Computed values

* MgSc<sub>4</sub>Se<sub>5</sub> (I4/m, No. 87): r2SCAN mean Bader basin volume (Mg) 5.8 Å³, mean Bader basin volume (Sc) 11.7 Å³, mean Bader basin volume (Se) 30.3 Å³
* BaZnAsF (P4/nmm): r2SCAN shear modulus 31.1 GPa, Young's modulus 78.7 GPa, Poisson ratio 0.26, density 5.75 g/cm³, hydrostatic bulk modulus 54.9 GPa, universal anisotropy index 0.31 [experimental value: bulk modulus = 56 GPa (powder, synchrotron XRD in a diamond anvil cell to 17.5 GPa)]
* Cs<sub>2</sub>MgMnH<sub>6</sub> (P-3m1, No. 164): r2SCAN mean Bader basin volume (Cs) 39.3 Å³, mean Bader basin volume (Mg) 6.1 Å³, mean Bader basin volume (Mn) 12.3 Å³, mean Bader basin volume (H) 12.3 Å³
* Ba<sub>2</sub>GdInS<sub>5</sub> (Cmc2<sub>1</sub>, No. 36): r²SCAN+rVV10 mean Bader charge (Ba) 1.49 e, mean Bader charge (Gd) 1.91 e, mean Bader charge (In) 1.30 e, mean Bader charge (S) -1.24 e